When monoclinic Cu3PS4 (space group Pc, #7) is calculated with PET-OMAD-S (machine-learned potential), the highest zone-centre vibration of the computed cell is 452.0 cm⁻¹ and the energy relative to the Pmn21 order is 122.6 meV/atom.
When monoclinic Hf3Si3N8 (space group C2, #5) is calculated with r2SCAN (remark: doubtful), the hole mass (harmonic mean over directions) is 3.549 m_e.
We ran AM05 on rock-salt BaSe (space group Fm-3m) and found that its volume is 35.8 Å³ per atom. Measurements on it find a volume of 35.94 Å³/atom (diffraction).
When tetragonal Pb2FeNbO6 (lead iron niobium oxide) (space group P4/mmm, #123) is calculated with r2SCAN, the net moment is 0.48 μB per atom.